DFT results

With LDA, we obtain for potassium gold(III) chloride (I4/mcm, no. 140) a formation energy of -1.06 eV/atom. In the lab, KAuCl4 (P21/c) shows a formation enthalpy of -609 kJ/mol, or -1.052 eV/atom (isoperibol solution calorimetry).

With r²SCAN, we obtain for a neutral Ni-on-As antisite in cubic nickel diarsenide (24-atom host supercell, As-rich regime) (remark: doubtful: it includes the strain energy of another functional's geometry) a formation energy of 2.68 eV.

With PET-OMat-S (machine-learned potential), we obtain for the (010) surface of CaPtGa (Pnma) (6.6 Å film) a surface energy of 0.88 J/m2.

Calculations on a Sb dopant on a Pb site in A15 Nb3Pb (sublattice concentration 1/8) with LAK yield a density of states within about 0.4 eV of the Fermi level of 1.011 states/eV per atom.

Calculations on ilmenite-type lithium tantalate with r²SCAN yield a volume of 11.2 Å³/atom. As measured, LiTaO3 (R3c) has a volume of 10.57 Å³/atom (293 K, diffraction).

With GGA-PBEsol, we obtain for a C dopant on a N site in Cs3Y3N2 (P-62m, no. 189) (sublattice concentration 1/6) a density of states within about 0.4 eV of the Fermi level of 0.950 states/eV per atom.

With optB86b-vdW, we obtain for a C dopant on a N site (site 4 of 6) in Al3B5N8 (Cm, no. 8) (sublattice concentration 1/16) (remark: doubtful) a net spin moment of the cell of 0.497 μB and a largest spin moment on one atom of 0.170 μB.

With GGA-PBEsol, we obtain for the (110) surface of chalcopyrite CuInSe2 (I-42d) (6.1 Å film) an ionization energy of 5.15 eV. In the lab, CuInSe2 (I-42d) shows an ionisation energy of 5.65 eV (single crystal, (011) face, photoelectron spectroscopy).